Formula & Symmetry & Functional & Volume [Å³/atom] & measured \\
\hline
Sc2CF2 & P-3m1 & r²SCAN+rVV10 & 12 & - \\
Cu$_{12}$As$_{4}$S$_{13}$ tennantite & - & r²SCAN+rVV10 & 18 & volume 18.24 Å³/atom (diffraction) \\
monoclinic Sn$_{2}$Te$_{5}$ & C2/m, monoclinic & r²SCAN+rVV10 & 35 & - \\
RbAgBi2O4 & C2/m & optB86b-vdW & 20 & - \\
rhombohedral ScInO$_{3}$ & R$\bar{3}$, rhombohedral & DFT-r2SCAN & 12 & - \\
monoclinic Li$_{2}$PbO$_{3}$ & C2/c, monoclinic & DFT-r2SCAN & 11 & - \\
rhombohedral NiCo$_{3}$Sb$_{3}$S$_{5}$ & R3, rhombohedral & DFT-r2SCAN & 16 & - \\
LaPtAu2 & C2/c & r²SCAN+rVV10 & 21 & - \\